Calculations on Cd2SeS [P-4m2] (+1.5% biaxial strain in the (001) plane) with PBE yield an out-of-plane strain ε⊥ for the (001) orientation of -2.112 %. With r2SCAN, we obtain for a sheet of InGaS2 (remark: doubtful) a conduction band minimum below the vacuum level of 4.41 eV. With PBEsol+U, we obtain for Mn2Cd4S3Se3 [P3m1, No. 156] a harmonic average of the effective mass of holes over crystal directions of 0.328 m₀ and a maximum site-projected spin moment of 4.576 μ_B. Calculations on Al2CS [R3m, No. 160] (+1% strain applied along the [11-20] axis) with PET-OMAD-S (machine-learned potential) yield a ΔE vs. the undeformed cell of 0.885 meV per atom and a uniaxial stress (+ tensile, − compressive) of 1.813 GPa. When HgTe (F-43m) is measured, the volume is 33.70 Å³/atom (diffraction). Calculations on cinnabar mercury telluride with SevenNet-0 (machine-learned potential) yield a V/N of 33.2 A^3/atom. Calculations on a freestanding sheet of ordered SnSe0.25S1.75 with PBE (remark: doubtful) yield a conduction band minimum below the vacuum level of 5.24 eV. Calculations on FeCr3O6 [R3, No. 146] with rigid-ion Morse (force field) yield a K0 of 235 GPa. With optB86b-vdW, we obtain for hafnium nitride (HfN) [P63/mmc, No. 194] (at the lattice parameters of NbN) a density of states N(E) averaged over approximately EF ± 0.2 eV of 0.300 states/eV per atom and a ⟨vF⟩ of 5.427 10⁵ m/s. Calculations on ordered ZnCl1.5Br0.5 [P-6m2, No. 187] with PBE (remark: without LO-TO splitting) yield a highest Γ-point phonon frequency of 280 cm-1. Calculations on FeVO4 [F222] (on the lattice of FeNbO4) with r2SCAN yield a net magnetic moment μ of 0.00 μB/atom. With LDA, we obtain for ordered Cd0.25Hg0.75Se [P-43m, No. 215] a V/N of 28.0 A^3/atom. With PBE, we obtain for manganese orthotellurate (Mn3TeO6) [R-3, No. 148] (biaxial ε∥ = -1%, (0001) plane) (remark: not the ground state) a maximum site-projected spin moment of 4.456 μ_B, a ΔE vs. the undeformed cell of 1.565 meV per atom and an average in-plane normal stress (+ tensile, − compressive) of -1.823 GPa. Calculations on MnFeCo3Pd3 [P4mm] with RPBE yield a density of states N(E) averaged over approximately EF ± 0.2 eV of 0.939 states/eV per atom, a near-EF spin polarization of -64.16 % and a maximum site-projected spin moment of 3.744 μ_B. Calculations on WSnO5 [Pmc21, No. 26] (biaxial ε∥ = +1.6%, (100) plane) with PBE yield an electron effective mass of 0.87 m₀. Calculations on Al5Ag3 [P4/mmm, No. 123] with PET-OMAD-S (machine-learned potential) yield a shear modulus (VRH average) of 22.94 GPa, a Young's modulus (Voigt–Reuss–Hill average) of 63.59 GPa, a c11 of 145.2 GPa, a c12 of 74.58 GPa, a c13 of 61.45 GPa and a c33 of 153.1 GPa. Measurements on Ga4Mn (Im-3m) find an ordered moment of 0.8 μB (for Mn, at 1.5 K, by neutron powder diffraction, on a polycrystal). With PBE, we obtain for Ga4Mn [Im-3m, No. 229] (biaxial ε∥ = +2.4%, (001) plane) a maximum site-projected spin moment of 1.374 μ_B, a ΔE vs. the undeformed cell of 10.37 meV per atom and an average in-plane normal stress (+ tensile, − compressive) of 3.882 GPa. With PBE, we obtain for Sn2Cu2Ag3Pd [Pm, No. 6] (biaxial ε∥ = -1%, (100) plane) a density of states N(E) averaged over approximately EF ± 0.2 eV of 0.293 states/eV per atom. With vdW-DF-C09, we obtain for TiZrSrBaO6 [Pmm2, No. 25] (+1.5% strain applied along the [001] axis) (remark: doubtful) a harmonic average of the effective mass of holes over crystal directions of 1.235 m₀. With PBE, we obtain for iron(III) tantalate (FeTaO4) [F222, No. 22] (remark: doubtful) a harmonic average of the effective mass of holes over crystal directions of 1.365 m₀. With vdW-DF2, we obtain for AlIn2As3 [P3m1, No. 156] a K0 of 42 GPa. With r2SCAN, we obtain for Li2AsPS6 [Cm, No. 8] (biaxial ε∥ = +2%, (100) plane) (remark: doubtful) a harmonic average of the effective mass of holes over crystal directions of 1.142 m₀. With PBE, we obtain for AgInCu [I4mm, No. 107] (remark: doubtful: it includes the strain energy of another functional's geometry) a formation energy of 0.04 eV/atom. Calculations on Sc4ZnMgO8 [F-43m, No. 216] with rigid-ion Morse (force field) yield a lowest zone-center optical phonon frequency (negative if imaginary) of 176.9 cm-1. Calculations on NbTaLi2O6 [R3, No. 146] (ordered, space group R3, 60% unlike pairs) with HSE06@PBE yield a calculated bandgap of 4.27 eV.